With vdW-DF3-opt1, we obtain for Ta2V2CN (P-3m1) a formation energy of -0.8 eV/atom.
With DFT (r2SCAN), we obtain for OsRuP4 (P2/m) a mean distance from the P site to its 4 nearest neighbours of 2.337 Å.
With DFT (PBEsol), we obtain for ZnSiN2 (R3m) (at 3 GPa) (remark: without LO-TO splitting) a highest zone-center phonon of 1013 cm-1.
With ωB97X, we obtain for tetragonal Al2GaN3 (No. 139) (under biaxial strain of -1.6% in the (001) plane) a calculated smallest direct gap of 10.19 eV. As measured, Al2GaN3 (alloy, P63mc) has a band gap of 4.87 eV (film, optical transmittance and reflectance).